- hafnium germanate (#113): SevenNet-0 (machine-learned potential) bulk modulus K 198 GPa [experiment: HfGeO4 (I41/a): bulk modulus 242 GPa (high-pressure angle-dispersive powder X-ray diffraction)]
- C40 VSi2 (P6422): DFT-PBE bulk modulus K 175 GPa [experiment: bulk modulus 167.2 GPa (single crystal, Hill average of measured single-crystal elastic constants)]